Simulation summary

Compound  Space group  Case  Functional  Remark  Result  observed
Al3SbAs2  P-3m1  P3m1 order with 17% unlike pairs  TM  -  density of states within about 0.4 eV of the Fermi level 0.311 states/eV per atom; energy relative to the P-3m1 order with 33% unlike pairs 8.248 meV/atom  -
Cu2HfP2  P-3m1  -1.5% biaxial strain in the (0001) plane  DFT (r2SCAN)  -  theoretical band gap 0.00 eV  -
C2HfSiV3  Cmcm  -  MACE-MPA-0 (machine-learned potential)  -  bulk modulus 215 GPa  -
O6RuSr2Ti  Fm-3m  -  DFT (r2SCAN)  -  density of states within about 0.2 eV of the Fermi level 0.211 states/eV per atom; spin polarisation near the Fermi level -100 %; shear modulus (Hill average) 105.3 GPa; Young's modulus (Hill average) 267.3 GPa; elastic constant C11 357.3 GPa; elastic constant C12 110.5 GPa  -
NbWS3Se  P3m1  -  r2SCAN+D3(BJ)  -  volume 19.3 Å³/atom  -
Ag4AuLa2Pd  P1  P1 order with 33% unlike pairs  DFT (r2SCAN)  -  density 9.726 g/cm³; mean distance to the nearest neighbour 2.910 Å; lattice constant a 8.090 Å; lattice constant b 8.127 Å; lattice constant c 9.245 Å  -
B3InN3P  Imm2  -  GFN1-xTB (tight binding)  doubtful: it relaxed to a cell whose proportions differ from the given one's by over 8%  volume 16.4 Å³/atom  -
Sr2RuSnO6  P4/mmm  -  DFT (r2SCAN)  -  density of states within about 0.2 eV of the Fermi level 0.192 states/eV per atom; spin polarisation near the Fermi level -91.85 %; largest spin moment on one atom 1.144 μB  -
Al2CuSbSe2  I-4m2  -  DFT (r2SCAN)  -  formation energy -0.52 eV/atom  -
CuMnSc2Si4  Amm2  +2.4% biaxial strain in the (001) plane, other dimensions held  BEEF-vdW  -  theoretical band gap 0.00 eV  -
hcp Ru  P63/mmc  -  EAM (force field)  -  volume 13.6 Å³/atom  volume = 13.55 Å³/atom (diffraction)
C4H4Cl2  P-1  -  TASK  doubtful  hole mass (harmonic mean over directions) 3.894 m_e  -